{"compound": "m-zirconium(IV) oxide", "system": "(001) face, 10.4-Å-thick slab", "method": "DFT (PBEsol)", "theoretical band gap [eV]": 3.56, "measured": "bulk ZrO2 (P21/c): band gap 5.5 eV"}
{"compound": "Sr₂HfZrO₆", "space_group": "P2₁/c, #14", "system": "(001) face, 11.7-Å-thick slab", "method": "DFT (PBEsol)", "theoretical band gap [eV]": 3.66}
{"compound": "BaSrF₂I₂", "system": "atomically thin sheet", "method": "PBE0@PBE", "theoretical band gap [eV]": 6.28}
{"compound": "TaNb₃P₂N₂", "space_group": "Pm, #6", "method": "r2SCAN meta-GGA", "theoretical band gap [eV]": 0.00}
{"compound": "SiGe₂N₄", "space_group": "P2₁/m, #11", "method": "PBE0@PBE", "theoretical band gap [eV]": 4.98}
{"compound": "hexagonal lanthanum oxysulphide", "space_group": "P-3m1, #164", "system": "(11-20) face, 6.0-Å-thick slab", "method": "PBEsol+D3", "theoretical band gap [eV]": 2.33}
{"compound": "CdAl₂", "space_group": "Immm, #71", "method": "DFT (PBEsol)", "theoretical band gap [eV]": 0.00}
{"compound": "GeSiO₄", "space_group": "C222₁, #20", "method": "HSE06@PBE", "theoretical band gap [eV]": 6.31}
{"compound": "Cd2Zn6SeS5Te2", "space_group": "Cmm2", "method": "PBE+D3(BJ)", "theoretical band gap [eV]": 0.90}
{"compound": "Sb₄SeTe₅", "space_group": "C2/m, #12", "system": "atomically thin sheet, 2L", "method": "PBEsol+D3", "theoretical band gap [eV]": 0.34}
{"compound": "Ba₄Al₂TaNbO₁₂", "space_group": "I4/mmm, #139", "method": "PBE0@PBE", "theoretical band gap [eV]": 3.28}
{"compound": "NiAl", "system": "(11-20) film, about 8 Å thick ({110} on the underlying cubic axes)", "method": "DFT (PBEsol)", "theoretical band gap [eV]": 0.00}
{"compound": "Ca2Si2As3Br3", "space_group": "Cm", "system": "(010) surface, 6.2 Å film", "method": "DFT (PBEsol)", "theoretical band gap [eV]": 1.37}
{"compound": "rutile tin(IV) oxide", "space_group": "P4₂/mnm, #136", "system": "(100) face, 4.8-Å-thick slab", "method": "DFT (PBEsol)", "theoretical band gap [eV]": 1.80, "measured": "SnO2 (P42/mnm): band gap 3.5 eV (n-type electrode)"}
{"compound": "InGaSeTe", "space_group": "P3m1, #156", "system": "atomically thin sheet, 2L", "method": "r2SCAN meta-GGA", "theoretical band gap [eV]": 1.52}
{"compound": "ZrMoSe₄", "space_group": "Cm, #8", "system": "atomically thin sheet, 2L", "method": "PBE+D3(BJ)", "theoretical band gap [eV]": 0.00}
{"compound": "NbCoSn", "space_group": "F-43m, #216", "method": "GW (G₀W₀@PBEsol)", "theoretical band gap [eV]": 0.97}
{"compound": "titanium orthosilicate", "space_group": "Pmn2₁, #31", "system": "(010) face, 9.0-Å-thick slab", "method": "HSEsol", "theoretical band gap [eV]": 4.49}
{"compound": "iridium", "system": "(111) face, 6.7-Å-thick slab", "method": "DFT-LDA", "theoretical band gap [eV]": 0.00, "measured": "bulk Ir (fcc, Fm-3m): band gap 0 eV (a metal, no gap)"}
{"compound": "zirconium dodecaboride", "space_group": "Fm-3m, #225", "system": "(001) face, 3.7-Å-thick slab", "method": "DFT-LDA", "theoretical band gap [eV]": 0.00, "measured": "bulk ZrB12 (Fm-3m): band gap 0 eV (a metal, no gap)"}
{"compound": "CdMgCl₄", "space_group": "C2/m, #12", "system": "atomically thin sheet, 2L", "method": "PBE+D3(BJ)", "theoretical band gap [eV]": 4.10}
{"compound": "GaAlSb₂", "space_group": "R3m, #160", "method": "PBE+D3(BJ)", "theoretical band gap [eV]": 0.19}
{"compound": "KRb3Ni2O4", "space_group": "Amm2", "method": "DFT (PBE)", "theoretical band gap [eV]": 1.04}
{"compound": "V₂CAs MAX phase", "system": "(11-20) face, 4.6-Å-thick slab", "method": "r2SCAN meta-GGA", "theoretical band gap [eV]": 0.00, "measured": "bulk V2CAs (MAX phase, P63/mmc): band gap 0 eV (a metal, no gap)"}